DFT results

* WY6O12 in R-3: MACE-MPA-0 (machine-learned potential) average volume per atom 14 Å³/atom [lab value: volume = 13.48 Å³/atom (diffraction)]